Calculated properties

Task: estimate the HSE06@PBE result for a neutral O interstitial (O_i) in ordered Hf0.75Zr0.25O2 in Pmm2 (periodic cell with 24 atoms).
Answer: computed maximum bandgap in the neighbourhood of the Fermi energy 6.157 eV and computed HOMO-LUMO gap 6.157 eV

Q: What does mBJ give for Na2SnWO6 in R-3?
A: The computed maximum bandgap in the neighbourhood of the Fermi energy is 3.734 eV and the computed HOMO-LUMO gap is 3.734 eV.

Task: estimate the r2SCANh result for a neutral S interstitial (S_i) in GaAlS3 in P-1 (periodic cell with 30 atoms).
Answer: computed maximum bandgap in the neighbourhood of the Fermi energy 1.686 eV and computed HOMO-LUMO gap 1.686 eV

In the lab, undoped GeO2 (rutile, P42/mnm) shows a band gap of 4.68 eV.
Q: What does HSE06@PBE give for a neutral missing O atom (V_O) in rutile germania in P42/mnm (biaxial ε_∥ = -2% on (001), 24 atoms/cell)?
A: The computed maximum bandgap in the neighbourhood of the Fermi energy is 3.368 eV and the computed HOMO-LUMO gap is 3.368 eV.

Task: estimate the r²SCAN result for Mg2ZnO3 in P2/m.
Answer: computed maximum bandgap in the neighbourhood of the Fermi energy 3.404 eV and computed HOMO-LUMO gap 3.404 eV

Experiment gives In0.5Ga0.5N (alloy, wurtzite, P63mc) a band gap of 1.75 eV (film, 295 K, optical absorption).
Q: What does PBE0 give for a neutral missing Ga atom (V_Ga) in ordered In0.5Ga0.5N in I-42d (periodic cell with 32 atoms)?
A: The computed maximum bandgap in the neighbourhood of the Fermi energy is 0.818 eV, the computed HOMO-LUMO gap is 0.818 eV, the total spin magnetic moment of the cell is 3 Bohr magnetons and the largest single-site spin moment (m_max) is 0.503 Bohr magnetons.

Task: estimate the r²SCAN result for InGa3AlBP6 in P1.
Answer: computed maximum bandgap in the neighbourhood of the Fermi energy 1.486 eV and computed HOMO-LUMO gap 1.486 eV

Task: estimate the GFN1-xTB (tight binding) result for a neutral missing S atom (V_S) (site 1 of 4) in W3S4Se2 in P3m1 (periodic cell with 36 atoms).
Answer: computed maximum bandgap in the neighbourhood of the Fermi energy 0.281 eV and computed HOMO-LUMO gap 0.281 eV

Task: estimate the optB88-vdW result for In2Al2P3As in R3m.
Answer: computed maximum bandgap in the neighbourhood of the Fermi energy 1.215 eV and computed HOMO-LUMO gap 1.215 eV

Q: What does HSE06@PBE give for Ga5AlN6 in Cm?
A: The computed maximum bandgap in the neighbourhood of the Fermi energy is 3.282 eV and the computed HOMO-LUMO gap is 3.282 eV.

Task: estimate the HSE06+D3(BJ) result for S on the Br site (S_Br) in SrHBr (strontium hydride bromide) in P4/nmm (1-in-16 replacement).
Answer: computed maximum bandgap in the neighbourhood of the Fermi energy 3.040 eV, computed HOMO-LUMO gap 1.684 eV, total spin magnetic moment of the cell 1 Bohr magnetons and largest single-site spin moment (m_max) 0.452 Bohr magnetons

Task: estimate the GGA-PBEsol result for a neutral Si vacancy (site 1 of 2) in HfZrSi2O8 in I-4m2 (36-atom cell).
Answer: computed maximum bandgap in the neighbourhood of the Fermi energy 3.817 eV and computed HOMO-LUMO gap 0.000 eV

Task: estimate the r2SCAN+rVV10 result for vanadium on the W site in SrWO4 (strontium tungstate) in I41/amd (V doping level: 12.5%).
Answer: computed maximum bandgap in the neighbourhood of the Fermi energy 4.074 eV and computed HOMO-LUMO gap 0.326 eV

Q: What does HSE give for Pd on the Li site (Pd_Li) in LiOH (lithium hydroxide) in P4/nmm (biaxial ε_∥ = -1% on (001), doping level 1/8) (remark: doubtful)?
A: The computed maximum bandgap in the neighbourhood of the Fermi energy is 2.575 eV.

Q: What does DFT-LDA give for a neutral H vacancy in CsCaH3 in R-3m (under -1% of biaxial strain in the (111) plane (on the ordered crystal's own axes), 45-atom cell)?
A: The computed maximum bandgap in the neighbourhood of the Fermi energy is 2.329 eV and the computed HOMO-LUMO gap is 0.052 eV.

Task: estimate the HSEsol result for ordered In0.75Ga0.25Te0.25Se0.75 in P3m1.
Answer: computed maximum bandgap in the neighbourhood of the Fermi energy 0.559 eV and computed HOMO-LUMO gap 0.559 eV

Task: estimate the HSE result for a neutral missing Te atom (V_Te) (next to 3 Cd and 1 Mg) in ordered Cd0.5Mg0.5Te in P3m1 (periodic cell with 36 atoms).
Answer: computed maximum bandgap in the neighbourhood of the Fermi energy 2.119 eV and computed HOMO-LUMO gap 2.119 eV

Task: estimate the GGA-PBEsol result for a neutral In interstitial (In_i) in ordered In0.5Al0.5Sb in R3m (periodic cell with 28 atoms).
Answer: computed maximum bandgap in the neighbourhood of the Fermi energy 0.493 eV and computed HOMO-LUMO gap 0.000 eV

Task: estimate the GGA-PBEsol result for neutral P on the As site (P_As) (site 3 of 4) in ordered AlP0.2As0.8 in R3m (periodic cell with 40 atoms).
Answer: computed maximum bandgap in the neighbourhood of the Fermi energy 1.272 eV and computed HOMO-LUMO gap 1.272 eV

Task: estimate the GGA-PBE result for Mn on the Li site (Mn_Li) in α-LiSiNO (1-in-8 replacement).
Answer: computed maximum bandgap in the neighbourhood of the Fermi energy 1.423 eV and computed HOMO-LUMO gap 0.848 eV

Q: What does HSE give for a neutral missing Hf atom (V_Hf) in Nb2HfO6 in P42/mnm (periodic cell with 36 atoms)?
A: The computed maximum bandgap in the neighbourhood of the Fermi energy is 2.340 eV and the computed HOMO-LUMO gap is 0.000 eV.

Task: estimate the GGA-PBE result for Se on the I site (Se_I) in ordered RbBr0.5I0.5 in P4/mmm (1-in-8 replacement).
Answer: computed maximum bandgap in the neighbourhood of the Fermi energy 3.397 eV and computed HOMO-LUMO gap 0.000 eV

Q: What does HSE06+D3(BJ) give for ordered Cd0.125Zn0.875S in P3m1?
A: The computed maximum bandgap in the neighbourhood of the Fermi energy is 2.797 eV and the computed HOMO-LUMO gap is 2.797 eV.

Task: estimate the HSEsol result for a two-dimensional (2D) nanosheet of PbS (lead(II) sulfide).
Answer: computed maximum bandgap in the neighbourhood of the Fermi energy 2.164 eV and computed HOMO-LUMO gap 2.164 eV